Computed values

* SnPbSSe (P2/m, no. 10), +0.8% (010) biaxial strain: PBEsol cell volume per atom 26.2 A^3/atom
* Hf2C (P42/mnm, no. 136): SCAN cell volume per atom 16.0 A^3/atom
* PtIr (P4/mmm, no. 123): PET-OMat-S (machine-learned potential) cell volume per atom 15.0 A^3/atom
* MoRb2Cl4Br2 (I4/mmm, no. 139): BEEF-vdW cell volume per atom 32.5 A^3/atom
* TeSe2 (R-3m), +3% biaxial strain in the (0001) plane: r2SCAN+D3(BJ) cell volume per atom 28.8 A^3/atom
* C40 CrSi2 (P6222, no. 180): PBEsol cell volume per atom 11.6 A^3/atom; vs observed: volume 12.02 Å³/atom (diffraction)
* K2SbBr5 (C2, no. 5): rMS-RPBEl cell volume per atom 50.5 A^3/atom
* RhZrHf4 (P4/mmm, no. 123): TM cell volume per atom 20.3 A^3/atom
* ZrTe2 (R-3m, no. 166): r2SCAN+D3(BJ) cell volume per atom 32.0 A^3/atom
* CaPdF6 (R-3, no. 148): LDA cell volume per atom 13.0 A^3/atom; vs observed: volume 14.18 Å³/atom (diffraction)
* Sn2CaSr5O2 (I4/mmm, no. 139): PBEsol cell volume per atom 25.7 A^3/atom
* Ga2InNSb2 (Imm2): PBEsol cell volume per atom 23.2 A^3/atom